| Formula | Space group | Theory | V/N [A^3/atom] | observed |
|---|---|---|---|---|
| NaSiTe<sub>2</sub> | P-1 | r²SCAN+rVV10 | 31.7 | - |
| ScZr4Ge3 | I4/mcm | r2SCAN meta-GGA | 19.6 | - |
| Pt<sub>5</sub>TiGe | P4/mmm | r2SCAN meta-GGA | 15.7 | - |
| PrLiO<sub>2</sub> | P2<sub>1</sub>/c | r²SCAN+rVV10 | 12.6 | - |
| FeSe2 | P21/c | r²SCAN+rVV10 | 16.0 | FeSe2 (Pnnm): volume 16.58 Å³/atom (diffraction) |
| AgCuPtPdNa<sub>2</sub> | P-1 | DFT (PBEsol) | 17.4 | - |
| Mg<sub>22</sub>ScNd<sub>6</sub> | R3m | r2SCAN meta-GGA | 26.0 | - |
| WN | P6<sub>3</sub>mc | r2SCAN meta-GGA | 10.1 | WN (P-6m2): volume 10.23 Å³/atom (diffraction) |
| Sn<sub>7</sub>PbSr<sub>8</sub>K<sub>8</sub>HCl<sub>38</sub>F | P1 | r2SCAN meta-GGA | 27.1 | - |
| GaPb<sub>5</sub>KO<sub>12</sub> | C2/m | r²SCAN+rVV10 | 15.1 | - |
| MnIn<sub>16</sub>Ga<sub>18</sub>SiAs<sub>36</sub> | Pm | r²SCAN+rVV10 | 24.9 | - |
| hexagonal Ge<sub>2</sub>Sb<sub>2</sub>Te<sub>5</sub> | - | r²SCAN+rVV10 | 30.0 | - |